Computed values

Q: What does DFT-r2SCAN give for Ruddlesden–Popper Sr3Ti2O7 (I4/mmm)?
A: The volume is 12.9 Å³ per atom.
When it is measured, the volume is 12.92 Å³/atom (diffraction).

Q: What does DFT-r2SCAN give for InGaPAs (Pmm2)?
A: The volume is 24.2 Å³ per atom.

Task: estimate the PET-MAD-S 1.6 (machine-learned potential) result for Mg2Cd4S3Se3 (P3m1).
Answer: volume 26.2 Å³ per atom

Q: What does DFT-PBE give for La2YLuO6 (P3m1)?
A: The volume is 15.2 Å³ per atom.

Q: What does DFT-PBE give for Zr2NbN3 (C2/c)?
A: The volume is 11.7 Å³ per atom.

Q: What does DFT-PBEsol give for Li2PbSnTe4 (I-4)?
A: The volume is 35.5 Å³ per atom.

Q: What does SevenNet-l3i5 (machine-learned potential) give for Pb3Sn2O7 (I4/mmm) (at 10 GPa)?
A: The volume is 14.0 Å³ per atom.

Q: What does DFT-PBEsol give for ScSbGe2Te2 (P4mm) (+1% biaxial strain in the (001) plane)?
A: The volume is 23.4 Å³ per atom.

Q: What does DFT (LDA) give for ordered Ge0.125Si0.875 (Pm)?
A: The volume is 19.8 Å³ per atom.

Task: estimate the DFT-PBE result for YCr5Fe7 (Imm2).
Answer: volume 12.5 Å³ per atom

Q: What does DFT-r2SCAN give for TaVMoO8 (P1)?
A: The volume is 13.3 Å³ per atom.

Q: What does PET-OMat-S (machine-learned potential) give for Ti3VSi8 (Cm)?
A: The volume is 14.1 Å³ per atom.

Q: What does GFN1-xTB (tight binding) give for Ti3MoS7Se (P3m1) (remark: doubtful: it relaxed to a cell whose proportions differ from the given one's by over 8%)?
A: The volume is 17.6 Å³ per atom.

Task: estimate the WC result for AsTe2I (Pmma).
Answer: volume 31.5 Å³ per atom

Q: What does SevenNet-0 (machine-learned potential) give for TaB2 (P6_3/mmc)?
A: The volume is 9.9 Å³ per atom.
Experimentally, TaB2 (P6/mmm) has a volume of 8.98 Å³/atom (diffraction).

Task: estimate the PET-OMAD-S (machine-learned potential) result for RbMoRuAs2 (I-4m2) (+0.8% uniaxial strain along [110]).
Answer: volume 22.6 Å³ per atom

Q: What does DFT-r2SCAN give for W2MoSi6 (C222) (-1.2% biaxial strain in the (100) plane)?
A: The volume is 13.1 Å³ per atom.

Task: estimate the DFT-PBEsol result for Fe14CoNi (Cmmm) (+2% biaxial strain in the (001) plane).
Answer: volume 11.2 Å³ per atom

Q: What does MACE-MPA-0 (machine-learned potential) give for Ti2CN (P4/mmm) (+1% biaxial strain in the (001) plane)?
A: The volume is 10.0 Å³ per atom.

Task: estimate the DFT (LDA) result for Hf5Nb3 (Pm) (at 10 GPa).
Answer: volume 18.2 Å³ per atom

Task: estimate the SevenNet-l3i5 (machine-learned potential) result for VN (P4/nmm) (at 8 GPa).
Answer: volume 8.5 Å³ per atom
When VN (Fm-3m) at ambient pressure is measured, the volume is 8.82 Å³/atom (293 K, diffraction).

Task: estimate the PET-OMat-S (machine-learned potential) result for Ni2Ge (P6_3/mmc) (at 10 GPa).
Answer: volume 11.3 Å³ per atom

Q: What does PET-OMAD-S (machine-learned potential) give for AuAg3In (R3m) (+1.5% biaxial strain in the (0001) plane)?
A: The volume is 18.1 Å³ per atom.

Task: estimate the DFT (LDA) result for Fe3HgC (Pm-3m) (remark: doubtful).
Answer: volume 10.9 Å³ per atom

Task: estimate the PET-OMat-S (machine-learned potential) result for MnS (I-4m2) (-2% biaxial strain in the (001) plane).
Answer: volume 22.3 Å³ per atom
When unstrained MnS (F-43m) is measured, the volume is 21.95 Å³/atom (diffraction).

Q: What does MACE-MPA-0 (machine-learned potential) give for BiCrO3 (P4mm) (remark: not the ground state)?
A: The volume is 12.6 Å³ per atom.
Measurements on BiCrO3 (C2/c) find a volume of 11.77 Å³/atom (80 K, diffraction).

Q: What does DFT-PBEsol give for GaVCGe (P3m1) (remark: doubtful)?
A: The volume is 15.1 Å³ per atom.

Q: What does PBE+D3(BJ) give for Ta3WS8 (Imm2)?
A: The volume is 18.5 Å³ per atom.

Q: What does MACE-MPA-0 (machine-learned potential) give for LaAlGa2O6 (R3)?
A: The volume is 11.2 Å³ per atom.

Task: estimate the GFN1-xTB (tight binding) result for Ga3AlO6 (Cm) (+1.6% uniaxial strain along [010]).
Answer: volume 11.1 Å³ per atom

Task: estimate the rev-vdW-DF2 result for Sn2SSe (Amm2).
Answer: volume 25.6 Å³ per atom

Task: estimate the DFT-PBEsol result for La2PtSi6 (Amm2).
Answer: volume 20.0 Å³ per atom